DFT results

Rb2VF4 (I4/mmm), -0.5% biaxial strain in the (001) plane | LC-ωPBE | calculated VBM–CBM gap: 8.9 eV
ordered NaMgAs0.5Sb0.5 (P4mm) | HSE06 | calculated VBM–CBM gap: 1.4 eV
Cd3Zn3S2Te4 (Cm) | r2SCAN | calculated VBM–CBM gap: 0.6 eV
Ni2In3 (P-3m1) | SCAN | calculated VBM–CBM gap: 0.0 eV
Cd4BeSeTe4 (R3m) | HSE12s | calculated VBM–CBM gap: 1.4 eV
In4AlAs5 (I-4m2), on the lattice of In4AlP5 | LDA | calculated VBM–CBM gap: 0.5 eV
ordered PbS0.25Se0.25Te0.5 (R3m), at 3 GPa | HSE06 | calculated VBM–CBM gap: 0.8 eV
InNbO4 (P2/c) | HSE06 | calculated VBM–CBM gap: 4.9 eV
Zr2MgIn (I4/mmm) | HISS | calculated VBM–CBM gap: 0.0 eV
Mg3Hf2TiIr3Ga3 (Imm2), +2.4% biaxial strain in the (001) plane | PBEsol | calculated VBM–CBM gap: 1.0 eV
GaAl2As3 (I-4m2), -2.4% biaxial strain in the (110) plane | TASK | calculated VBM–CBM gap: 2.2 eV
ottemannite (Sn2S3) (Pnma) | HSE06 | calculated VBM–CBM gap: 1.6 eV; vs measured: band gap 1.1 eV (single crystal, XPS and inverse photoemission)
ordered Cd0.4Hg0.6S0.2Te0.8 (Cm) | HSE06 | calculated VBM–CBM gap: 0.4 eV
Ga3P2Sb (P-4m2) | r2SCANh | calculated VBM–CBM gap: 1.2 eV; vs measured: Ga3P2Sb (alloy, F-43m): band gap 1.65 eV (film)
TaSb4 (C2/c), on the lattice of VSb4 | HSE06 (remark: doubtful: it relaxed to a cell whose proportions differ from the given one's by over 8%) | calculated VBM–CBM gap: 0.0 eV
GaBr2I (C2/m), at 4 GPa | B3LYP | calculated VBM–CBM gap: 4.0 eV
YBr2Cl (P1) | HLE17 | calculated VBM–CBM gap: 4.4 eV
Rb2CaMgAs2 (P-4m2), on the lattice of Rb2CaMgSb2 | DD-r2SCANH | calculated VBM–CBM gap: 1.7 eV
CaPd2Ga3 (P6/mmm) | BLYP | calculated VBM–CBM gap: 0.0 eV
NaCl2 (C2/m) | HSE06 (remark: doubtful: it relaxed to a cell whose proportions differ from the given one's by over 8%) | calculated VBM–CBM gap: 4.4 eV
CuO (P42/mmc), -2.4% uniaxial strain along [100], other dimensions held | r2SCAN | calculated VBM–CBM gap: 0.0 eV
Sc2Se2Te (Immm) | HSE06 | calculated VBM–CBM gap: 1.5 eV
Pb3CdSnS5 (R3m) | HSE06 | calculated VBM–CBM gap: 0.8 eV
Zn3HgW2O8 (P1), +2.4% uniaxial strain along [001] | LC-ωPBE | calculated VBM–CBM gap: 6.5 eV